compound & symmetry & system & theory & result & measured \\
\hline
tetragonal Sr3Sn2O7 & I4/mmm & - & PBEsol & CBM effective mass 0.32 m₀ & - \\
tetragonal H2O & P4_2nm & - & rev-vdW-DF2 & energy relative to the I41/amd phase 4.27 meV atom⁻¹ & - \\
YScSi2O7 & C2 & -0.5% biaxial strain in the (001) plane & PET-OMAD-S (machine-learned potential) & elastic strain energy 0.413 meV atom⁻¹; average in-plane stress (tensile positive) -1.081 GPa & - \\
Ca2Hg3Ge & R-3m & - & PBE & ΔH_f -0.30 eV/atom & - \\
orthorhombic CsYCdSe3 & Cmcm & +2% equibiaxial strain in (010) & PBE & maximum first-shell bond length around cadmium 2.711 Å; (010) out-of-plane strain -1.182 % & - \\
tetragonal HfTiC2O8 & I-4m2 & P = 1.5 GPa & PET-OMat-S (machine-learned potential) & mean atomic volume 9.0 Å³ per atom & - \\
Fe3RhN & Pm-3m & - & r2SCAN & magnetization M 1.92 μ_B/atom & net moment 1.66 μB/atom (from the saturation magnetisation) \\
Ru2CoNi & P3m1 & - & AM05 & magnetization M 0.44 μ_B/atom & - \\